Relaxed structures from a DFT study of Mg on Ge's site in GeO2 (P42/mnm)

They can include metastable forms and reference structures, such as a clean host or a free molecule. Learned potentials proposed many of the starting structures, and made any amorphous part.

A periodic cell (Ge31MgO64), relaxed in DD-RSH-CAM:
96
Lattice="0 8.8233 -5.7402 8.8233 0 -5.7402 -8.8233 0 -5.7402" pbc="T T T"
O 0.906 7.917 -15.656
O -1.341 7.468 -14.358
O 0.848 3.565 -12.924
O -0.856 5.265 -12.919
Ge -2.208 6.62 -12.92
Ge 2.2 6.624 -12.925
O -3.558 7.972 -12.911
O 0.827 7.997 -12.919
O 5.259 7.976 -12.925
O -1.356 3.047 -11.499
Ge 0.002 4.412 -11.487
O -3.062 5.763 -11.482
O 1.36 5.761 -11.499
O -5.778 7.469 -11.464
O -1.359 7.466 -11.482
O 3.062 7.463 -11.499
Ge 4.412 8.822 -11.487
Ge 2.203 2.222 -10.068
O -3.55 3.55 -10.052
O -0.853 5.268 -10.052
O 3.555 5.268 -10.054
Ge 2.227 6.597 -10.062
Ge 6.602 6.621 -10.068
O 0.881 7.943 -10.1
Ge -2.175 2.175 -10.026
O 0.84 3.567 -10.048
O 5.259 3.565 -10.027
O -5.233 5.234 -10.038
Ge -6.52 6.52 -10.045
Ge -2.205 6.617 -10.043
O -3.56 7.969 -10.044
O 5.257 7.984 -10.048
O -0.886 0.886 -9.941
Ge 0.091 8.733 -8.671
Ge -0.092 0.092 -8.553
O 1.356 1.341 -8.617
O -3.083 1.371 -8.589
O 5.756 1.369 -8.603
O -5.761 3.047 -8.607
O -1.371 3.083 -8.589
O 3.045 3.064 -8.617
O 7.455 3.068 -8.603
Ge -4.384 4.384 -8.599
Ge 0 4.413 -8.612
Ge 4.383 4.441 -8.625
O 1.37 5.742 -8.635
O -7.457 5.758 -8.621
O -3.046 5.761 -8.607
O 5.76 5.779 -8.617
O -5.757 7.457 -8.621
O -1.357 7.484 -8.606
O 3.082 7.454 -8.635
O 0.885 7.939 -7.282
O -5.258 0.841 -7.175
O 3.559 0.856 -7.179
Ge -6.603 2.204 -7.155
Ge -2.228 2.228 -7.161
Ge 2.204 2.208 -7.18
Ge 6.519 2.305 -7.178
O -3.557 3.557 -7.169
O 0.851 3.558 -7.171
O 5.232 3.592 -7.185
O -5.26 5.26 -7.196
O -0.841 5.258 -7.175
O 3.549 5.275 -7.171
Ge -2.204 6.603 -7.156
Ge 2.174 6.65 -7.197
O -0.882 0.882 -7.123
O 5.777 1.356 -5.759
Ge -4.413 0.003 -5.736
Ge -0.001 0.001 -5.742
O -7.416 1.409 -5.741
O -3.064 1.362 -5.724
O 1.358 1.36 -5.742
O -5.732 3.093 -5.742
O -1.362 3.064 -5.724
O 3.06 3.062 -5.742
Ge -4.412 4.413 -5.742
Ge -0.003 4.414 -5.736
Ge 4.411 4.413 -5.742
O -3.093 5.732 -5.742
O 1.355 5.778 -5.724
O -1.409 7.416 -5.742
O -5.26 0.85 -4.299
O -0.828 0.829 -4.305
O 3.556 0.853 -4.312
Ge -2.201 2.202 -4.299
Ge 2.207 2.205 -4.303
O 0.854 3.561 -4.304
O -0.85 5.26 -4.299
Ge -4.412 0.001 -2.872
Ge 4.411 0.001 -2.872
O 1.34 1.357 -2.866
Ge -0.001 4.413 -2.872
O -0.908 0.908 -1.567
Mg -0.001 0.001 -0.002
